First-principles data

[PET-OMat-S (machine-learned potential)] Li2Si3O7 (Pbcm): cell volume per atom = 12.3 Å³ per atom; vs measured: volume = 11.95 Å³/atom (298 K, diffraction)
[DFT (PBEsol)] Co5Ni7 (Cmmm, no. 65) (remark: without LO-TO splitting): highest phonon wavenumber at q = 0 (without LO–TO splitting) = 293 cm^-1
[DSH] Pb4Cd2O4BrCl3 (P1), -1.5% biaxial strain in the (010) plane: theoretical minimum vertical band gap = 4.288 eV
[DFT (r2SCAN)] Ba2RuHgN (P4/mmm, no. 123): cell volume per atom = 25.8 Å³ per atom
[OFR2] MgHfNi4 (F-43m), -3.6% biaxial strain in the (001) plane, other dimensions held: near-Fermi-level density of states (DOS, window half-width ≈ 0.2 eV) = 0.616 states/eV per atom, E(ε) − E(0) = 45.59 meV per atom, mean biaxial stress (tension positive) = -16.95 GPa
[DFT (r2SCAN)] In2ZnN (Cmcm, no. 63), [100] axis strained uniaxially by +1.5%: unit-cell edge length a = 3.403 Å, unit-cell edge length b = 16.61 Å, c lattice constant = 4.826 Å, mass density = 7.525 g/cc, average distance from each atom to its closest neighbor = 2.436 Å, smallest first-neighbour distance of indium = 2.299 Å
[PET-OMAD-S (machine-learned potential)] NaScAs2O7 (C2, no. 5): cell volume per atom = 13.3 Å³ per atom
[SOGGA] MnPtSi2 (P21): near-Fermi-level density of states (DOS, window half-width ≈ 0.2 eV) = 0.307 states/eV per atom, spin polarization around the Fermi energy = -36.97 %, max. atomic spin moment ms = 1.127 μB